In the lab, GaSe (P63/mmc) shows a volume of 24.24 Å³/atom (diffraction). At the r²SCAN+D3(BJ)-ATM level, GaSe in Cm shows an average volume per atom of 24.7 Å³/atom. According to r²SCAN+SOC, Au-site Cu (Cu_Au) in Hf5Co2Au in I4/mcm (site fraction 1/4) has a ΔE_sub of 1.26 eV. At the r2SCAN level, Ti4W in P2_1/m shows an electronic density of states near the Fermi level (within about 0.2 eV) of 1.233 states/eV per atom. According to r2SCAN, Zn4Si3GeAs8 in C2 has an electronic density of states near the Fermi level (within about 0.4 eV) of 0.082 states/eV per atom and an excess enthalpy over a mechanical mixture of Ama2 ZnGeAs2 and Ama2 ZnSiAs2 of -4.301 meV atom⁻¹. According to HSE06, a neutral Al vacancy (14-fold site) in Mn2Al5 in R-3m (28-atom cell) has an electronic density of states near the Fermi level (within about 0.4 eV) of 0.388 states/eV per atom. According to LDA, the (101) surface of δ′-Ti2N in I4_1/amd (d_slab = 7.4 Å) has an electronic density of states near the Fermi level (within about 0.2 eV) of 0.920 states/eV per atom. According to SevenNet-l3i5 (machine-learned potential), MgLaNi2As2 in P-3m1 has an elastic stiffness coefficient c44 of 42.50 GPa, a Hill-averaged Poisson ratio of 0.332, a polycrystalline longitudinal elastic wave velocity vl of 4.559 km s⁻¹, an isotropic aggregate VS of 2.289 km s⁻¹ and a θD from elastic constants of 294.1 K. At the r2SCAN level, Ta12SnAu3 in Fm-3 shows an average volume per atom of 17.9 Å³/atom.